Computed values

Calculations on ZnSc2SnN4 (space group I-4) (on the lattice of ZnAl2SnN4) with DFT (PBEsol) (remark: without LO-TO splitting) yield a highest optical phonon frequency at Γ of 741 cm^-1.
With HSE06 hybrid DFT, we obtain for SnAg2Ca (space group Fm-3m, no. 225) an electronic density of states near the Fermi level (within about 0.2 eV) of 0.165 states/eV per atom.
Calculations on HfTiAg (space group P4/nmm) with DFT (PBEsol) yield an electronic density of states near the Fermi level (within about 0.2 eV) of 0.690 states/eV per atom.
With r2SCAN meta-GGA, we obtain for InCuSiS4 (space group I-4, no. 82) (-1% biaxial strain in the (001) plane) a static dielectric constant ε0 of 9.0.
With DFT (PBEsol), we obtain for RbAlPH (space group P63mc) (-1.5% biaxial strain in the (0001) plane) an atomic volume of 20.9 Å³/atom.
Calculations on Sr2MgAl (space group P4mm) with SevenNet-0 (machine-learned potential) yield an E_form of -0.04 eV/atom.
Calculations on Cu3KS2 (space group P-3m1, no. 164) with r2SCAN meta-GGA (remark: without LO-TO splitting) yield a highest optical phonon frequency at Γ of 436 cm^-1.
With TPSS, we obtain for TiTaMoRu (space group P4mm) an electronic density of states near the Fermi level (within about 0.2 eV) of 0.728 states/eV per atom and a Fermi-surface average of vF of 4.028 10⁵ m/s.
With r2SCAN meta-GGA, we obtain for NiCuPt10 (space group Imm2, no. 44) a net spin moment of 0.37 μB per atom.
Calculations on ordered Zr0.5Ti0.5TaB2 (space group Pmm2, no. 25) with r2SCAN meta-GGA yield a ρ(300 K) of 15.1 μΩ-cm.
With DFT (PBEsol), we obtain for K2Li2TiSe4 (space group C222) (on the lattice of K2Li2TiTe4) (remark: without LO-TO splitting) a highest optical phonon frequency at Γ of 376 cm^-1.
Calculations on La3GaC (space group Pm-3m) with r2SCAN meta-GGA yield a ν_VRH of 0.232, a vL (polycrystal) of 4.299 km s⁻¹, a transverse elastic wave velocity in the polycrystal of 2.538 km s⁻¹ and a θD from the mean sound velocity of 276.1 K.
With DFT-LDA, we obtain for Sc4S (space group R-3m, no. 166) (at 1 GPa) an atomic volume of 20.7 Å³/atom.
Calculations on ordered GaAs0.75P0.25 (space group P-43m, no. 215) with r2SCAN+D3(BJ) yield a calculated band gap Eg of 1.38 eV. Experimentally, GaAs0.75P0.25 (alloy, F-43m) has a band gap of 1.72 eV (film, photoluminescence).
With PET-OMAD-S (machine-learned potential), we obtain for delafossite LaCuO2 (space group R-3m) (-1.2% biaxial strain in the (0001) plane) a frequency of the lowest Γ-point optical mode (negative values denote imaginary frequencies) of 117.9 cm^-1.
With r2SCAN meta-GGA, we obtain for BeP (space group C2/m, no. 12) (remark: without LO-TO splitting) a highest optical phonon frequency at Γ of 637 cm^-1.